With PET-OMAD-S (machine-learned potential), we obtain for monoclinic CsHSe (P2_1/m) a cell volume per atom of 32.3 Å^3/atom.
Calculations on tetragonal Ga3BP4 (P-4m2) with MACE-MPA-0 (machine-learned potential) yield a stiffness matrix element C44 of 57.71 GPa, a Poisson's ratio (Hill) of 0.287, a calculated Vickers hardness (empirical relation) of 6.585 GPa, a polycrystalline P-wave velocity of 6.116 km s⁻¹, a transverse sound velocity vt of the polycrystalline aggregate of 3.344 km s⁻¹ and a ΘD (elastic) of 421.3 K.
With r2SCAN meta-GGA, we obtain for orthorhombic Ba4P2O (Cmce) (ε_biax = -1% in the (001) plane) a strain energy per atom of 1.219 meV per atom and an average in-plane normal stress (+ tensile, − compressive) of -0.617 GPa.
Calculations on orthorhombic Ga2Ru (Fddd) (ε_biax = -1% in the (100) plane) with HSE06 hybrid DFT yield a calculated direct gap Eg,dir of 1.554 eV, a strain energy per atom of 3.525 meV per atom and an average in-plane normal stress (+ tensile, − compressive) of -4.117 GPa.
Calculations on triclinic ZnBeSi2SbP3 (P1) with PET-OMat-S (machine-learned potential) yield a GH of 51.36 GPa, a Hill-averaged Young's modulus of 125.7 GPa, a maximum zone-centre phonon frequency ω_max of the modelled cell of 541.8 cm^-1, an excess enthalpy over a mechanical mixture of I-4 BeZnSi2P4 and I-4 BeZnSi2Sb4 of 45.87 meV per atom, a Poisson's ratio (Hill) of 0.224 and a polycrystalline P-wave velocity of 6.335 km s⁻¹.
Calculations on rhombohedral GaIn3Se2S2 (R3m) with r²SCAN+D3(BJ)-ATM yield an enthalpy of formation of -0.70 eV atom⁻¹.
With r2SCAN meta-GGA, we obtain for Cs2CuPbF6 (Fm-3m) (on the lattice of Cs2AgPbF6) an average nearest-neighbour interatomic distance of 2.374 Å and an average distance from the Cu site to its 6 nearest neighbors of 2.101 Å.
Calculations on trigonal In3Cu3SeS5 (P31m) with HSE06 hybrid DFT yield a cell volume per atom of 22.2 Å^3/atom.
With TASK, we obtain for KNa2P (Fm-3m) an orientationally averaged effective hole mass (harmonic average) of 0.643 m_e.
Calculations on PtTe (R-3m) (-0.8% biaxial strain in the (0001) plane) with HSE06+D3(BJ) yield a calculated E_gap of 0.00 eV. Experimentally, unstrained PtTe (R-3m) has a band gap of 0 eV (a metal, no gap).
With DFT (PBEsol), we obtain for tetragonal GaInLi2Se4 (I-42m) (remark: doubtful) a one-third of the trace of the high-frequency dielectric tensor of 6.258 and a long-wavelength index of refraction (isotropic average) of 2.502.
Calculations on tetragonal V3Si (P4/mmm) with PET-OMat-S (machine-learned potential) yield an enthalpy of formation of -0.33 eV atom⁻¹. In the lab, V3Si (Pm-3n) shows a formation enthalpy of -36 kcal/mol (298 K).